Calculated properties

InB<sub>3</sub>P<sub>4</sub> [P-4m2, tetragonal] by DFT-PBEsol -> volume 14 Å³/atom
tetragonal LaC<sub>2</sub>, -1% (001) biaxial strain by DFT-PBEsol -> strain normal to the (001) plane 0.130 %
In<sub>2</sub>AlPAs<sub>2</sub> [I-4m2, tetragonal] by DFT-PBEsol -> elastic constant C13 50.32 GPa, elastic constant C33 92.26 GPa, elastic constant C44 42.70 GPa, Poisson's ratio (Hill average) 0.285, Vickers hardness (empirical estimate) 4.901 GPa, longitudinal speed of sound in a polycrystal 4.757 km/s
GaAl<sub>2</sub>P<sub>2</sub>Sb [P3m1, trigonal], +2% strain applied along the [0001] axis by HSE06@PBE -> calculated band gap 0.7 eV
defect chalcopyrite CdAl2Se4 [I-4] by DFT (LDA) -> energy of formation -0.8 eV/atom
VZrCSi [P4/mmm, tetragonal] by DFT-PBEsol -> density of states within about 0.2 eV of the Fermi level 0.582 states/eV per atom, mean Fermi velocity 3.185 10⁵ m/s, shear modulus (Hill average) 89.09 GPa, Young's modulus (Hill average) 227.8 GPa, elastic constant C11 337.5 GPa, elastic constant C12 192.9 GPa
Ag<sub>2</sub>S [Pn-3m, cubic] by HSE06@PBE -> calculated smallest direct gap 2.657 eV; vs measured: Ag2S (monoclinic, P21/c): band gap 1.0 eV
KNaTe [P4/nmm] by DFT-PBEsol -> energy of formation -1.0 eV/atom
B2 YAu by DFT-PBE -> density of states within about 0.2 eV of the Fermi level 0.605 states/eV per atom, mean Fermi velocity 6.055 10⁵ m/s, shear modulus (Hill average) 30.56 GPa, Young's modulus (Hill average) 81.93 GPa, elastic constant C11 121.5 GPa, elastic constant C12 67.80 GPa
Nb2CIn MAX phase [P63/mmc] by DFT-PBEsol -> density 8.380 g/cm³, mean distance to the nearest neighbour 2.384 Å, lattice constant a 3.162 Å, lattice constant c 14.31 Å, mean distance from the In site to its 12 nearest neighbours 3.087 Å; vs measured: density 8.29 g/cm³ (X-ray diffraction), a = 3.172, c = 14.37 Å (powder)
tetragonal LaOCl by DFT-PBEsol (remark: without LO-TO splitting) -> top optical phonon 461 cm-1
w-BN, +2% (10-10) biaxial strain by revPBE+D3(BJ) -> calculated smallest direct gap 8.028 eV; vs measured: BN (hexagonal (layered), P63/mmc): smallest direct gap 6.42 eV (film, 300 K, photocurrent excitation spectroscopy)
Li<sub>2</sub>CuGe [F-43m, cubic] by DFT-PBEsol -> density of states within about 0.2 eV of the Fermi level 0.255 states/eV per atom, mean Fermi velocity 9.437 10⁵ m/s, shear modulus (Hill average) 47.17 GPa, Young's modulus (Hill average) 114.8 GPa, elastic constant C11 99.34 GPa, elastic constant C12 51.52 GPa
HfRhCoAl [P4mm] by DFT-PBEsol -> phonon-limited resistivity at 300 K 26 μΩ cm
Ti<sub>3</sub>W<sub>3</sub>Al<sub>2</sub> [R32, rhombohedral] by DFT-PBEsol -> elastic constant C33 277.3 GPa, elastic constant C44 79.03 GPa, Poisson's ratio (Hill average) 0.332, longitudinal speed of sound in a polycrystal 5.233 km/s, transverse speed of sound in a polycrystal 2.626 km/s, elastic Debye temperature 351.9 K
W<sub>2</sub>Ta [P-3m1, trigonal] by DFT-r2SCAN -> density of states within about 0.2 eV of the Fermi level 0.429 states/eV per atom, Drude plasma energy (mean over directions) 7.108 eV, Drude plasma energy (in the basal plane) 7.095 eV, Drude plasma energy (along c) 7.136 eV, resistivity times mean free path, ρλ (mean over directions) 9.173 10⁻¹⁶ Ω m², resistivity times mean free path, ρλ (in the basal plane) 9.214 10⁻¹⁶ Ω m²
zinc-blende BeTe, +0.75% (001) biaxial strain by DFT-PBEsol -> volume 22 Å³/atom
PtAlCu<sub>2</sub> [I-4m2, tetragonal] by MACE-MPA-0 (machine-learned potential) (remark: without LO-TO splitting) -> top optical phonon 261 cm-1
face-centered cubic Tc by MS2 -> volume 14 Å³/atom; vs measured: Tc (P63/mmc): volume 14.30 Å³/atom (diffraction)
antifluorite K<sub>2</sub>S, under 6 GPa by DFT-PBEsol -> lattice constant a 6.862 Å, density 2.267 g/cm³, mean distance to the nearest neighbour 2.971 Å, shortest distance from K to its first shell of neighbours 2.971 Å, longest distance from K to its first shell of neighbours 2.971 Å, change in volume -17.32 %; vs measured: K2S (cubic, Fm-3m) at ambient pressure: density 1.74 g/cm³ (298 K); K2S (fluorite, Fm-3m) at ambient pressure: a = 7.39 Å (X-ray diffraction)
kotulskite (PdTe) [P63/mmc] by PET-OMAD-S (machine-learned potential) -> elastic constant C44 24.52 GPa, Poisson's ratio (Hill average) 0.397, longitudinal speed of sound in a polycrystal 3.917 km/s, transverse speed of sound in a polycrystal 1.617 km/s, elastic Debye temperature 197.1 K; vs measured: Debye temperature 213 K (NiAs-type hexagonal, single crystal, calorimetric, low-temperature specific heat)
ordered Sc<sub>0.25</sub>In<sub>0.5</sub>Ga<sub>0.25</sub>N [R-3m, rhombohedral] by DFT-PBEsol -> bulk modulus 197 GPa
cubic Na3SbSe4 [I-43m] by DFT-PBE -> calculated band gap 1.1 eV
TiCu2Al [P4mm] by DFT-PBEsol -> density of states within about 0.2 eV of the Fermi level 0.615 states/eV per atom, mean Fermi velocity 3.618 10⁵ m/s, shear modulus (Hill average) 46.73 GPa, Young's modulus (Hill average) 126.1 GPa, elastic constant C11 165.1 GPa, elastic constant C12 125.4 GPa